Simulation summary

Neutral H in an interstitial position in In4GaN5 (Imm2) (supercell of 30 atoms) was studied in HSE, where its theoretical widest band gap in the vicinity of the Fermi level equals 0.595 eV and its theoretical energy separation between the highest filled and lowest empty states equals 0.000 eV. In the lab, Ga0.2In0.8N (alloy, P63mc) shows a band gap of 0.98 eV (film, 10 K, photoluminescence).
A (11-20) slab of Y2SiSe (R-3m) (12.1-Å-thick slab) was studied in optB86b-vdW (remark: doubtful: it includes the strain energy of another functional's geometry), where its surface energy equals 1.45 J/m^2.
Within GGA-PBEsol, a (0001) film of Ca4Pt2Pd (about 8 Å thick (on the ordered crystal's own axes)) is found to have a theoretical energy band gap of 0.00 eV.
Within HSE, a neutral N interstitial in Ba3CaIr2O9 (P-3m1) (30-atom cell) (remark: doubtful: the run may have ended in a false, metastable or unconverged electronic or spin state) is found to have a near-Fermi-level density of states (DOS, window half-width ≈ 0.4 eV) of 0.062 states/eV per atom.
Within GGA-PBEsol, Sc2In2S (R-3m) is found to have a K0 of 70 GPa.
HfSnS4 (C2/c) was studied in r2SCAN+rVV10, where its electron effective mass m* equals 0.60 m_0.
A substitutional Zn impurity at the As site (site 2 of 2) in a sheet of As2S2Se (substituted fraction x = 1/8) was studied in r²SCAN, where its lattice parameter a equals 9.420 Å, its lattice constant b equals 11.88 Å, its out-of-plane distance between the outermost atoms equals 3.748 Å, its mean distance between the dopant and its 3 nearest neighbours equals 2.286 Å and its change in the in-plane area per atom equals -0.885 %.
A (110) slab of YAl (Pm-3m) (10.1-Å-thick slab) was studied in HSEsol, where its theoretical energy band gap equals 0.00 eV.
A sheet of NbMo2Se4Te2 (Cm) (1 layer) was studied in HSE06+D3(BJ), where its WF equals 5.29 eV.
Within r2SCAN+SOC, Mg4Ag4Zn7Ga (Immm) (dopant pair: middle) is found to have a near-Fermi-level density of states (DOS, window half-width ≈ 0.4 eV) of 0.277 states/eV per atom.
A neutral As-on-Al antisite (site 2 of 6) in GaAl6As6Sb (Cm) (42-atom cell, from the pure elements) was studied in PET-OMat-S+D3(BJ) (machine-learned potential), where its E_form equals 1.87 eV.
Nb3Ir (Pm-3n) was studied in HSE, where its near-Fermi-level density of states (DOS, window half-width ≈ 0.4 eV) equals 0.406 states/eV per atom.
A neutral Y vacancy defect in Ba2YAuO6 (Fm-3m) (supercell of 40 atoms) was studied in PBEsol+SOC (remark: doubtful: the moment doesn't fit the electron count, so bands are partly filled on this k-mesh), where its total spin moment per cell equals 2.723 μ_B, its max. atomic spin moment ms equals 0.284 μ_B and its max. abs. orbital moment on a single atom equals 0.096 μ_B.
ZrPd2Al5 (I4/mmm) was studied in GGA-PBEsol, where its stiffness matrix element C33 equals 225.8 GPa, its stiffness matrix element C44 equals 89.74 GPa, its Poisson's ratio from the Hill-averaged bulk and shear moduli equals 0.242, its aggregate compressional wave velocity VP equals 6.357 km/s, its polycrystalline shear wave velocity equals 3.709 km/s and its Debye temperature from elastic constants equals 490.0 K.
Within HSE, a (110) slab of TiCu2Ga (Fm-3m) (8.4-Å-thick slab) is found to have a theoretical energy band gap of 0.00 eV.
V6PtIn (Pm-3) was studied in GGA-PBEsol, where its near-Fermi-level density of states (DOS, window half-width ≈ 0.4 eV) equals 1.242 states/eV per atom.